Simulation summary

According to BLYP, tetragonal LiO (#136) (+1.6% [100] uniaxial strain) has a volume per atom of 10.2 Å³/atom. As measured, unstrained LiO (P63/mmc) has a volume of 8.37 Å³/atom (diffraction). At the hybrid DFT (HSE06) level, trigonal La2N3Zr (#164) shows a volume per atom of 15.6 Å³/atom. At the DFT (r2SCAN) level, tetragonal Br2Cl2CsMgRb (#107) shows a volume per atom of 32.4 Å³/atom. At the N12 level, tetragonal SiYZn (#109) shows a volume per atom of 18.7 Å³/atom.